rock-salt titanium nitride (Fm-3m, No. 225), uniaxially strained by +0.5% along [111] by PET-OMAD-S (machine-learned potential) -> V/N 9.3 A^3/atom; vs experiment: unstrained TiN (Fm-3m): volume = 9.51 Å³/atom (diffraction)
orthorhombic CuAuTe (Cmcm, No. 63) by optB88-vdW -> V/N 23.7 A^3/atom
orthorhombic LaNiGa2 (Cmmm, No. 65), under 9 GPa pressure by PET-OMAD-S (machine-learned potential) -> V/N 17.5 A^3/atom
orthorhombic KLaZr2O6 (Pmma, No. 51), biaxial ε∥ = -0.75%, (001) plane by PBE -> V/N 14.1 A^3/atom
tetragonal HfZrSi2O8 (P-4m2, No. 115) by MACE-MPA-0 (machine-learned potential) -> V/N 10.7 A^3/atom
GaAlAsSb (P3m1), -2% biaxial strain in the (0001) plane by LDA -> V/N 24.1 A^3/atom
tetragonal Rb5F4I (P4/mmm, No. 123), under 1.5 GPa pressure by SevenNet-0+D3(BJ) (machine-learned potential) -> V/N 27.3 A^3/atom
trigonal BaAg2S2 (P-3m1, No. 164) by PBEsol -> V/N 22.8 A^3/atom; vs experiment: volume = 23.97 Å³/atom (diffraction)
cubic Sr2PbSnO6 (Fm-3m, No. 225) by PBEsol -> V/N 14.2 A^3/atom
orthorhombic In2VPO8 (Amm2, No. 38), biaxial ε∥ = +2.4%, (001) plane by r2SCAN -> V/N 13.2 A^3/atom
cubic V4Cu2C (Fd-3m, No. 227) by PBE -> V/N 11.9 A^3/atom
orthorhombic Rb2Pd3Te4 (Fddd, No. 70) by PET-MAD-S 1.6 (machine-learned potential) -> V/N 32.2 A^3/atom